ScCr2AlO6 (R3) / CHGNet 0.3.0 (machine-learned potential) / compression modulus: 169 GPa
Fe3PtNi4 (C2/m) / PET-OMat-S (machine-learned potential) / GH: 80.95 GPa / modulus of elasticity (Hill average): 209.1 GPa / Poisson's ratio (Hill): 0.292 / aggregate compressional wave velocity VP: 5.121 km/s / polycrystalline shear wave velocity: 2.778 km/s / ΘD (elastic): 405.1 K
AgGa3AsPSe2 (#3), ordered P2 structure / PBEsol / theoretical bandgap energy: 0.21 eV
C20H16Br2 (#2), biaxial ε∥ = +0.8%, (001) plane / r2SCAN+D3(BJ) / volume per atom: 10.4 Å^3/atom; vs expt.: unstrained C20H16Br2 (P-1): volume 10.60 Å³/atom (133 K, diffraction)
HgZnSe2 (Cm) / Stillinger-Weber (force field) / volume per atom: 25.3 Å^3/atom
Co4Au5In (P4/mmm) / HSE06 (remark: doubtful: it relaxed to a cell whose proportions differ from the given one's by over 8%) / magnetic moment per atom: 0.97 μ_B/atom
FePdNi6 (P4/mmm) / HSE06 (remark: doubtful) / volume per atom: 11.7 Å^3/atom
Ba2VO3 (#12) / LDA / maximum local spin moment: 2.091 μ_B